{"formula": "KAlSTe", "sg": "I212121", "xc": "DFT (r2SCAN)", "calculated energy band gap [eV]": 3.54}
{"formula": "Mg4NiRhRu2Sb4", "sg": "I222", "xc": "hybrid DFT (HSE06)", "calculated energy band gap [eV]": 0.00}
{"formula": "lithium gallate", "sg": "R-3m", "xc": "DFT (r2SCAN)", "calculated energy band gap [eV]": 3.34, "expt.": "LiGaO2 (orthorhombic, Pna21): band gap = 5.6 eV"}
{"formula": "ZnCN2", "sg": "R-3m", "xc": "hybrid DFT (HSE06)", "calculated energy band gap [eV]": 3.39, "expt.": "ZnCN2 (I-42d): band gap = 4.32 eV (indirect gap)"}